Formula & Space group & Case & Theory & Remark & Result & measured \\
\hline
La2CoMnO6 & P21/c & - & PBE+U & - & largest spin moment on one atom 3.290 μB & - \\
Ge$_4$SSe$_3$ & Pmm2 & - & rev-vdW-DF2 & - & density 5.208 g/cm³; mean distance to the nearest neighbour 2.493 Å; lattice constant a 3.985 Å; lattice constant b 4.011 Å; lattice constant c 11.16 Å; mean distance from the Ge site to its first shell of neighbours 2.744 Å & - \\
chalcopyrite GaCuS$_2$ & - & - & GGA-PBEsol & - & volume 18.3 Å³ per atom & volume = 18.75 Å³/atom (diffraction) \\
Ti2SnGeO8 & Cmm2 & on the lattice of Si2SnGeO8 & GGA-PBEsol & - & mean distance to the nearest neighbour 1.841 Å; mean distance from the Ti site to its 6 nearest neighbours 1.880 Å & - \\
AlGa$_3$As$_4$ & P3m1 & - & HSE06@PBE & - & computed band gap 1.37 eV & Ga0.75Al0.25As (alloy, F-43m): band gap = 1.81 eV (film, 300 K, direct, reflectivity) \\
Mo$_2$WNb & Fm$\bar{3}$m & - & GGA-PBEsol & - & formation energy -0.11 eV per atom & - \\
ScInO$_3$ & Pm$\bar{3}$m & fixed InAlO$_3$ cell & revTPSS & - & density of states within about 0.2 eV of the Fermi level 0.289 states/eV per atom & - \\
Li5TaO5 & C2/m & +1.6% uniaxial strain along [100] & GGA-PBE & doubtful & hole mass (harmonic mean over directions) 1.838 m_e & - \\